DFT results

Within TM, tetragonal MnCrCaP$_2$ [#119] is found to have a net magnetic moment of 0.67 μB per atom.
Within r2SCAN, Tl2PbBr2I2 [C2/m] is found to have a volume of 39.3 Å³ per atom.
Within r²SCAN+SOC, tetragonal In$_3$BN$_2$P$_2$ [#115] (+1.5% biaxial strain parallel to (001)) is found to have a density of states within about 0.2 eV of the Fermi level of 0.079 states/eV per atom, an energy relative to the unstrained cell of 3.614 meV/atom and a mean in-plane stress, positive in tension of 2.279 GPa.
Within rVV10, cubic LiAuTiMg [#216] is found to have a lowest optical phonon at the zone centre (negative if imaginary) of 154.0 cm⁻¹.
Within PET-OMat-S (machine-learned potential), orthorhombic mercury selenide [#59] is found to have a volume of 33.8 Å³ per atom. When HgSe (F-43m) is measured, the volume is 28.15 Å³/atom (diffraction).
Within HSE06, tetragonal Cu$_4$S$_3$O [#121] (under 7.5 GPa) is found to have a lowest optical phonon at the zone centre (negative if imaginary) of 95.92 cm⁻¹.
tetragonal SnZnTi$_2$ [#123] was studied in HSEsol, where its volume equals 16.6 Å³ per atom.
Within SevenNet-0 (machine-learned potential), RbCs2NbO4 [I-42m] is found to have a lowest optical phonon at the zone centre (negative if imaginary) of 37.67 cm⁻¹.
rhombohedral Pb$_2$TeI$_2$ [#166] was studied in vdW-DF3-opt2, where its lowest optical phonon at the zone centre (negative if imaginary) equals 39.31 cm⁻¹.
Within PBEsol, tetragonal Cu$_5$AgPt$_2$ [#139] is found to have a density of states within about 0.2 eV of the Fermi level of 0.384 states/eV per atom, a shear modulus (Hill average) of 59.09 GPa, a Young's modulus (Hill average) of 160.5 GPa, an elastic constant C11 of 284.0 GPa, an elastic constant C12 of 117.1 GPa and an elastic constant C13 of 172.2 GPa.
tetragonal indium niobate [#119] was studied in r2SCAN, where its volume equals 14.0 Å³ per atom. In the lab, InNbO4 (P2/c) shows a volume of 11.96 Å³/atom (diffraction).
rhombohedral AlIn$_6$As$_6$Sb [#160] (under 4 GPa) was studied in r2SCAN (remark: without LO-TO splitting), where its highest zone-center phonon frequency equals 376 cm⁻¹.
hexagonal vanadium disulfide [#186] was studied in r²SCAN+rVV10, where its density of states within about 0.2 eV of the Fermi level equals 0.360 states/eV per atom, its spin polarisation near the Fermi level equals 68.82 % and its largest spin moment on one atom equals 1.046 μB.
Within HSE06, tetragonal Cu$_3$MoTi$_4$ [#123] (lattice parameters set to Ti$_4$MoRu$_3$ values) is found to have a calculated band gap of 0.00 eV.
orthorhombic Pb$_2$ZnS$_3$ [#71] was studied in PBEsol (remark: without LO-TO splitting), where its highest zone-center phonon frequency equals 252 cm⁻¹.
1T-tin diselenide (+3% [11$\bar{2}$0]/[1$\bar{1}$00] shear strain) was studied in r²SCAN+D3(BJ), where its lowest optical phonon at the zone centre (negative if imaginary) equals 121.2 cm⁻¹.
Within r²SCAN+D4, orthorhombic CdSiPBi [#24] (-1.2% strain applied along the [010] axis) is found to have an energy relative to the unstrained cell of 0.630 meV/atom and a uniaxial stress, positive in tension of -0.627 GPa.
Within HSE12s, rhombohedral Ti$_2$SiC [#160] is found to have a calculated band gap of 0.00 eV.
Within BEEF-vdW, monoclinic AuInAs$_2$ [#10] is found to have a volume of 24.4 Å³ per atom.
tetragonal UNa$_3$O$_4$ [#139] was studied in r2SCAN, where its mean electron effective mass equals 2.63 electron masses.
orthorhombic GaSc$_2$N$_3$ [#47] was studied in HSE06, where its calculated smallest direct gap equals 1.679 eV.
Within r²SCAN+D3(BJ), orthorhombic MgRb$_2$I$_3$Cl [#71] is found to have a volume of 37.9 Å³ per atom.
cubic InSr$_3$O [#221] was studied in HSE03, where its volume equals 28.4 Å³ per atom.
Within HISS+SOC, tetragonal Ru$_2$SrSiP [#107] is found to have a density of states within about 0.2 eV of the Fermi level of 0.339 states/eV per atom.